Calculated properties

rock-salt hafnium carbide; PBEsol; bulk modulus 255 GPa; vs expt.: bulk modulus 242 GPa (B1 NaCl, 298 K)
reidite (zirconium silicate); BLYP; volume 10.4 Å³/atom; vs expt.: volume 10.09 Å³/atom (diffraction)
cristobalite-type BAsO4 (space group I-4), +1% biaxial strain in the (001) plane; r²SCAN; energy relative to the unstrained cell 0.233 meV/atom; mean in-plane stress, positive in tension 0.705 GPa
AlIn2P2Sb (space group I-4m2, #119); PBE; mean electron mass 0.06 m_e
L10 CuAu (space group P4/mmm, #123); PBEsol; resistivity times mean free path, ρλ (in the basal plane) 7.980 10⁻¹⁶ Ω m²; resistivity times mean free path, ρλ (along c) 8.780 10⁻¹⁶ Ω m²
ordered PbTe0.5S0.5 (space group P4/mmm, #123); PBEsol; volume 29.7 Å³/atom
tetragonal magnesium hydride, +2.25% shear strain between [001] and [100]; HSE06@PBE; calculated band gap 4.79 eV
zinc-blende Si0.5Ge0.5 (space group F-43m, #216); GFN1-xTB (tight binding); volume 23.1 Å³/atom
B3 zinc oxide, -2% uniaxial strain along [001]; PBE+D3(BJ); volume 12.1 Å³/atom; vs expt.: unstrained ZnO (P63mc): volume 11.90 Å³/atom (298 K, diffraction)
NaN3 (space group C2/m); WC; energy relative to the R-3m structure 0.07 meV/atom
intermetallic BaAl4 (space group I4/mmm, #139); PBEsol; energy of formation -0.25 eV/atom; vs expt.: formation enthalpy -0.243 eV/atom (298 K)
IrCu2 (space group I4/mmm); r²SCAN; density 14.09 g/cm³; mean distance to the nearest neighbour 2.565 Å; lattice constant a 2.629 Å; lattice constant c 10.88 Å; mean distance from the Ir site to its 12 nearest neighbours 2.631 Å
niobium hafnium carbide Nb2Hf2C3 (space group I4/mmm, #139); PBE; volume 13.5 Å³/atom
SrGaGeH (space group P3m1); PBEsol; shear modulus (Hill average) 42.61 GPa; Young's modulus (Hill average) 100.5 GPa; elastic constant C11 141.9 GPa; elastic constant C12 33.08 GPa; elastic constant C13 22.49 GPa
titanium aluminum boride Ti2AlB6 (space group R-3m, #166); PBEsol; volume 8.4 Å³/atom
α-hafnium, at 1.5 GPa; WC; density of states within about 0.2 eV of the Fermi level 0.794 states/eV per atom; mean Fermi velocity 3.508 10⁵ m/s